Mg2NbN3 [C2/c] | r2SCAN meta-GGA | bulk modulus divided by modulus of rigidity 2.04 | longitudinal acoustic velocity 7.88 km/s | v<sub>t</sub> 4.29 km/s | average speed of sound 4.78 km/s | characteristic Debye temperature Θ 618 K | minimal lattice thermal conductivity (k<sub>min</sub>) 1.7 W/mK
LaY<sub>3</sub>Mg [C2/m, No. 12] | r2SCAN meta-GGA (remark: metallic, and in good metals electrons carry most of the heat) | bulk modulus divided by modulus of rigidity 1.59 | longitudinal acoustic velocity 3.92 km/s | v<sub>t</sub> 2.30 km/s | average speed of sound 2.55 km/s | characteristic Debye temperature Θ 237 K | minimal lattice thermal conductivity (k<sub>min</sub>) 0.47 W/mK
Bi<sub>2</sub>MgTiO<sub>6</sub> (bismuth magnesium titanate) [R3, No. 146] | r2SCAN meta-GGA | bulk modulus divided by modulus of rigidity 2.27 | longitudinal acoustic velocity 4.52 km/s | v<sub>t</sub> 2.38 km/s | average speed of sound 2.66 km/s | characteristic Debye temperature Θ 341 K | minimal lattice thermal conductivity (k<sub>min</sub>) 0.95 W/mK
LaYRh<sub>2</sub>B<sub>2</sub>N<sub>2</sub> [P4mm, No. 99] | r2SCAN meta-GGA (remark: metallic, and in good metals electrons carry most of the heat) | bulk modulus divided by modulus of rigidity 2.38 | longitudinal acoustic velocity 6.24 km/s | v<sub>t</sub> 3.24 km/s | average speed of sound 3.62 km/s | characteristic Debye temperature Θ 454 K | minimal lattice thermal conductivity (k<sub>min</sub>) 1.3 W/mK
YTe [P63/mmc] | r2SCAN+rVV10 (remark: metallic, and in good metals electrons carry most of the heat) | bulk modulus divided by modulus of rigidity 2.11 | longitudinal acoustic velocity 4.26 km/s | v<sub>t</sub> 2.30 km/s | average speed of sound 2.56 km/s | characteristic Debye temperature Θ 248 K | minimal lattice thermal conductivity (k<sub>min</sub>) 0.52 W/mK
RuPd<sub>4</sub>Pt<sub>5</sub> [P4/mmm, No. 123] | r2SCAN meta-GGA (remark: metallic, and in good metals electrons carry most of the heat) | bulk modulus divided by modulus of rigidity 3.06 | longitudinal acoustic velocity 4.49 km/s | v<sub>t</sub> 2.15 km/s | average speed of sound 2.41 km/s | characteristic Debye temperature Θ 292 K | minimal lattice thermal conductivity (k<sub>min</sub>) 0.81 W/mK
alpha-PbO2-type tin dioxide [Pbcn, No. 60] | r2SCAN meta-GGA | bulk modulus divided by modulus of rigidity 2.19 | longitudinal acoustic velocity 6.77 km/s | v<sub>t</sub> 3.61 km/s | average speed of sound 4.03 km/s | characteristic Debye temperature Θ 526 K | minimal lattice thermal conductivity (k<sub>min</sub>) 1.5 W/mK; vs expt.: SnO2 (P42/mnm): mean speed of sound 4.184 km/s (polycrystal, ultrasonic), Debye temperature 570 K; SnO2 (cassiterite, P42/mnm): longitudinal speed of sound 6.95 km/s (mean value for mineral); SnO2 (rutile, P42/mnm): transverse speed of sound 3.818 km/s (298 K, Hill average from single-crystal constants, ultrasonic pulse)
Y<sub>4</sub>Se<sub>7</sub> [P-42m, No. 111] | r2SCAN meta-GGA (remark: metallic, and in good metals electrons carry most of the heat) | bulk modulus divided by modulus of rigidity 1.86 | longitudinal acoustic velocity 4.79 km/s | v<sub>t</sub> 2.68 km/s | average speed of sound 2.98 km/s | characteristic Debye temperature Θ 307 K | minimal lattice thermal conductivity (k<sub>min</sub>) 0.68 W/mK